DFT (LDA) run on rhombohedral InAlO3 in R3m, nitrogen replacing oxygen (site 1 of 3), 4.76% N finished: net μ_spin per cell = 1 μ_B, largest atomic spin magnetic moment = 0.494 μ_B
PET-OMat-S (machine-learned potential) run on BiSb3Se3Te3 in Cm, (010) surface, 4.2 Å film finished: γ_surf = 0.14 J/m^2
DFT-PBE run on trigonal lanthanum yttrium oxide (LaYO3) in P3m1, (11-20) slab, 5.7 Å film finished: EA = 1.36 eV
HSE06@PBE run on AlN in F-43m, (110) surface, 9.3 Å film finished: calculated energy band gap = 3.92 eV; vs measured: bulk AlN (zincblende, F-43m): band gap = 5.34 eV
optB88-vdW run on rhombohedral HfZrN2I2 in R3m, two-dimensional (2D) nanosheet, 1 layer (remark: doubtful) finished: valence band maximum below the vacuum level = 5.26 eV
DFT-PBEsol run on MgZnO2 in P3m1, neutral Zn-on-Mg antisite, under -1.5% of biaxial strain in the (0001) plane, 36-atom cell, from the pure elements finished: E_form = 2.41 eV
DFT-PBEsol run on chalcopyrite AgInS2 in I-42d, (110) surface, 8.2 Å film finished: average nearest-neighbour interatomic distance = 2.431 Å, film thickness measured between the outermost atomic centers = 7.025 Å, smallest interatomic separation = 2.367 Å
DFT (r2SCAN) run on orthorhombic PdNiGaAs in Pmn21, (100) slab, 3.5 Å film finished: calculated energy band gap = 0.00 eV
DFT-PBEsol run on stishovite (SiO2) in P42/mnm, F substituting for O, 1 in 16 finished: unit cell dimension a = 4.258 Å, lattice constant c = 2.722 Å, average distance from the impurity site to the 3 nearest atoms = 1.969 Å, relative change in volume per atom = 4.518 %
DFT (LDA) run on hexagonal indium monosulfide (InS) in P63/mmc, two-dimensional (2D) nanosheet, 2 layers finished: valence band maximum below the vacuum level = 6.17 eV
EAM (force field) run on orthorhombic TaMo2 in Fmmm finished: cell volume per atom = 16.3 Å³ per atom
rev-vdW-DF2 run on trigonal ordered In0.5Ga0.5Se in P3m1, two-dimensional (2D) nanosheet, 2 layers finished: calculated direct band gap = 0.991 eV
DFT (LDA) run on YScGaN3 in P3m1, Ge substituting for N (next to 3 Ga and 3 Sc), 1 in 12 (remark: doubtful) finished: net μ_spin per cell = 0.003 μ_B, largest atomic spin magnetic moment = 0.001 μ_B
DFT (r2SCAN) run on trigonal Cd2Zn2S3Te in P3m1 finished: E_f = -0.70 eV per atom
DFT (LDA) run on monoclinic Na6ZnSn2 in C2/m, (010) slab, 8.1 Å film finished: vacuum work function = 3.33 eV
DFT (LDA) run on monoclinic MgAs2O6 in C2/m finished: CBM effective mass = 0.42 m0
DFT-PBEsol run on ordered Ga0.5Al0.5N, slab model of the (110) surface, about 8 Å thick ({100} on the underlying cubic axes), with Y for the outermost Al finished: average nearest-neighbour interatomic distance = 2.043 Å, distance between the outermost atomic planes = 7.691 Å, substituent–host nearest-neighbor distance in the film = 2.165 Å
hybrid DFT (HSE06) run on monoclinic BiSb3Se2Te4 in Cm, two-dimensional (2D) nanosheet, 1 layer finished: EA = 4.22 eV
HSE06@PBE run on TlGaSe2 in I4/mcm, (100) surface, 7.8 Å film finished: calculated direct band gap = 1.471 eV
HSE06@PBE run on alpha-cristobalite germanium dioxide in P41212, (100) slab, 7.4 Å film finished: calculated energy band gap = 4.58 eV; vs measured: bulk GeO2 (rutile, P42/mnm): band gap = 4.68 eV (10 K, optical absorption)
DFT (LDA) run on trigonal ordered MoS1.5Se0.5 in P3m1, phosphorus replacing sulfur (site 1 of 3), 1 in 12 (remark: doubtful: it includes the strain energy of another functional's geometry) finished: substitutional energy = 1.67 eV
PBEsol0 run on triclinic Li4SnO4 in P-1 finished: calculated energy band gap = 3.50 eV
DFT-PBEsol run on gamma-TiCu in P4/nmm, (100) slab, 9.4 Å film finished: vacuum work function = 3.13 eV
GFN1-xTB (tight binding) run on zinc-blende aluminum arsenide finished: cell volume per atom = 21.7 Å³ per atom; vs measured: volume = 22.67 Å³/atom (diffraction)
TPSS run on Ga6AsSb5 in Cm, Al substituting for Ga (site 6 of 6), 1 in 18 (remark: doubtful: it includes the strain energy of another functional's geometry) finished: substitutional energy = 0.03 eV
DFT-PBE run on ullmannite-type PdSbTe, platinum replacing palladium, 1 in 8 finished: unit cell dimension a = 6.637 Å, average distance from the impurity site to the 6 nearest atoms = 2.743 Å, relative change in volume per atom = -0.011 %
DFT-PBE run on orthorhombic SnGe4Si in Imm2, (010) slab, 6.2 Å film, hydrogen-capped finished: EA = 3.48 eV
DFT (r2SCAN) run on orthorhombic TiNiSi in Pnma finished: cell volume per atom = 13.0 Å³ per atom; vs measured: volume = 13.19 Å³/atom (diffraction)
PET-OMAD-S (machine-learned potential) run on Cd3Zn2S2Se3 in Cm, (010) surface, 8.3 Å film finished: γ_surf = 0.37 J/m^2
DFT-PBE run on Ir2Zn11 in I-43m, neutral Zn vacancy (12-fold site), 26-atom cell (remark: doubtful) finished: DOS within ~0.4 eV of E_F = 0.389 states/eV per atom
DFT (r2SCAN) run on orthorhombic CuAl4 in Immm, (001) slab, 7.0 Å film finished: DOS within ~0.2 eV of E_F = 0.398 states/eV per atom
hybrid DFT (HSE06) run on rutile titanium dioxide, (001) slab, 8.9 Å film finished: valence band maximum below the vacuum level = 7.40 eV; vs measured: ionisation energy = 7.36 eV (single crystal, (001) face, photoelectron spectroscopy)